Calculated properties

We ran r2SCAN0 on orthorhombic AlGaIn2As4 (Pmm2) (constrained to the In2GaAlSb4 lattice) and found that its calculated band gap is 0.72 eV. We ran r2SCAN on monoclinic Cu3Ni2 (C2/m) (under uniaxial strain of -3% in the [100] direction, other dimensions fixed) and found that its calculated band gap is 0.00 eV. When an ultrathin sheet of SbInSe2Te (biaxially strained in plane by +1%) is calculated with revPBE+D3(BJ), the calculated band gap is 0.15 eV. We ran PBE0 on hexagonal HfSiC2 (P63mc) and found that its calculated band gap is 2.57 eV. When cubic TiSr2GeO6 (Fm-3m) (pressure: 5 GPa) is calculated with LAK, the calculated band gap is 3.51 eV. We ran SCAN on Ag2CuSn (Pmn21) and found that its calculated band gap is 0.00 eV. We ran r2SCAN on monoclinic BST50 (BaSrTi2O6) (Cm) ((001) in-plane biaxial strain of +4.5%) and found that its calculated band gap is 2.95 eV. In experiments on Ba0.5Sr0.5TiO3 (alloy, Pm-3m), the optical gap is 3.96 eV (film). We ran PBE on tetragonal CuRuMo2 (P4mm) (constrained to the Ti2RuCu lattice) and found that its calculated band gap is 0.00 eV. We ran HSE06 on GeSbCl (P3m1) and found that its calculated band gap is 0.00 eV. We ran PBEsol on trigonal Nb2TiHf3N6 (P-3m1) and found that its calculated band gap is 0.00 eV. We ran GW (G0W0@PBEsol) on 1T-tin(IV) selenide and found that its calculated band gap is 0.70 eV. In experiments on SnSe2 (P-3m1), the band gap is 1.2 eV (300 K, optical absorption). We ran PBE0@PBE on K2Hg3Ge2S8 (C2) and found that its calculated band gap is 3.10 eV. As measured, K2Hg3Ge2S8 (C2) has a band gap of 2.7 eV. We ran HSE06@PBE on monoclinic Ge2NPO (Cc) ((001) in-plane biaxial strain of +2.4%) and found that its calculated band gap is 3.13 eV. We ran PBE+D4 on monoclinic AlGaO3 (Cm) (ε_biax = +1.5% in the (001) plane, all other strains zero) and found that its calculated band gap is 2.93 eV. Experimentally, AlGaO3 (alloy, R-3c) has a band gap of 6.45 eV (film, XPS energy-loss onset). We ran PBEsol on orthorhombic lithium manganese orthosilicate (Li2MnSiO4) (Fmm2) ((100) in-plane biaxial strain of +0.5%) and found that its calculated band gap is 1.82 eV. When monoclinic ScYSi2O7 (C2) (under +1.8% shear between [010] and [100]) is calculated with GW (G0W0@PBE), the calculated band gap is 7.62 eV. We ran PBEsol on Ti3GeO8 (P2) and found that its calculated band gap is 2.19 eV. We ran SCAN on cubic PbInPtCu (F-43m) (constrained to the LiPtInPb lattice) and found that its calculated band gap is 0.00 eV. When NbWMo2 (Pm) (+1.5% biaxial strain in the (001) plane) is calculated with PBEsol, the calculated band gap is 0.00 eV. When orthorhombic Hg3Se2Te (Imm2) is calculated with LDA, the calculated band gap is 0.00 eV. When trigonal lanthanum oxyselenide (La2O2Se) (P-3m1) is calculated with HSE06@PBE, the calculated band gap is 3.65 eV. When orthorhombic TaPb2ScO6 (Amm2) (uniaxially strained by -1% along [001]) is calculated with WC, the calculated band gap is 2.52 eV. We ran LDA on tetragonal Cr2BaAs2 (I4/mmm) and found that its calculated band gap is 0.00 eV. Experimentally, Cr2BaAs2 (I4/mmm) has a band gap of 0 eV (a metal, no gap). We ran BLYP on rhombohedral B2NP (R-3m) and found that its calculated band gap is 0.00 eV. We ran HSE06@PBE on hexagonal La2CdP2Te (P-6m2) and found that its calculated band gap is 1.77 eV. We ran HSE06@PBE on tetragonal SrHfO3 (I4/mcm) (+2.25% uniaxial strain along [100], other dimensions held) and found that its calculated band gap is 5.69 eV. Measurements on unstrained SrHfO3 (cubic perovskite, Pm-3m) find a band gap of 6.1 eV. We ran LDA (VWN) on trigonal Mg2SSe (P3m1) and found that its calculated band gap is 2.50 eV. When ErSi2 (P6/mmm) (-3% biaxial strain in the (0001) plane) is calculated with LDA, the calculated band gap is 0.00 eV. When cubic strontium selenide (SrSe) (Fm-3m) (under +1.2% shear between [001] and [110]) is calculated with GW (G0W0@PBE), the calculated band gap is 3.35 eV. When unstrained SrSe (NaCl type, Fm-3m) is measured, the band gap is 3.81 eV (single crystal, 2 K, indirect, X conduction band to Gamma valence band). We ran GW (G0W0@PBE) on diamond cubic silicon (Fd-3m) and found that its calculated band gap is 1.18 eV. Measurements on it find a band gap of 1.11 eV (300 K). When an ultrathin sheet of tin monoselenide (SnSe) is calculated with HSEsol, the calculated band gap is 2.86 eV. We ran r2SCAN on Ga5AlAs5Sb (P3m1) (remark: doubtful: the gap is so narrow that the bands may be crossed or inverted) and found that its calculated band gap is 0.11 eV.